Task: estimate the rMS-RPBEl result for Cu2GaAlSe2S2 (P1).
Answer: atomic volume 20.4 Å3/atom

Q: What does GGA-PBEsol give for NiRh (No. 123)?
A: The atomic volume is 12.0 Å3/atom.

Q: What does HISS+SOC give for AlZnIr<sub>2</sub> (No. 123)?
A: The atomic volume is 13.3 Å3/atom.

Q: What does MACE-MPA-0 (machine-learned potential) give for YCa<sub>2</sub>Ba (No. 123) (remark: doubtful: it relaxed to a cell whose proportions differ from the given one's by over 8%)?
A: The atomic volume is 43.2 Å3/atom.

Q: What does GGA-PBEsol give for In<sub>8</sub>P<sub>7</sub>As (No. 160)?
A: The atomic volume is 25.7 Å3/atom.

Q: What does GGA-PBEsol give for ZrAg<sub>2</sub>Cl<sub>6</sub> (No. 148)?
A: The atomic volume is 24.5 Å3/atom.

Task: estimate the r²SCAN result for WCdN<sub>2</sub> (No. 186).
Answer: atomic volume 12.0 Å3/atom

Task: estimate the r²SCAN result for WHgZnO<sub>4</sub> (No. 9).
Answer: atomic volume 14.9 Å3/atom

Experimentally, ZrN (Fm-3m) has a volume of 11.99 Å³/atom (diffraction).
Q: What does r²SCAN give for B1 zirconium(III) nitride?
A: The atomic volume is 12.1 Å3/atom.

Q: What does GGA-PBEsol give for YSrNO (No. 123)?
A: The atomic volume is 15.5 Å3/atom.

Task: estimate the HSE result for AlGaPtRu (No. 216).
Answer: atomic volume 13.7 Å3/atom

Q: What does r²SCAN give for W<sub>2</sub>YLaN<sub>6</sub> (No. 38)?
A: The atomic volume is 14.5 Å3/atom.